First-principles data

## Y2RhGa3 [Cm]
r2SCAN meta-GGA results
volume per atom: 20 A^3/atom

## InGa3P3As [R3m]
MS0 results
volume per atom: 22 A^3/atom

## MgTiTeO6 [P312]
HSE06 hybrid DFT results
volume per atom: 11 A^3/atom

## Cu2Al2Se3Te [C2]
OFR2 results
volume per atom: 23 A^3/atom

## AuAlSe2 [P42/m]
DFT-LDA results
volume per atom: 26 A^3/atom

## KAs4O6I [P6/mmm]
SCAN+rVV10 results
volume per atom: 18 A^3/atom
experiment: volume = 18.45 Å³/atom (diffraction)

## Ag8CuNi [Cmmm], +1.5% equibiaxial strain in (001)
EAM (force field) results
volume per atom: 16 A^3/atom

## InBNP [P3m1], at 7.5 gigapascals
PET-OMAD-S (machine-learned potential) results
volume per atom: 13 A^3/atom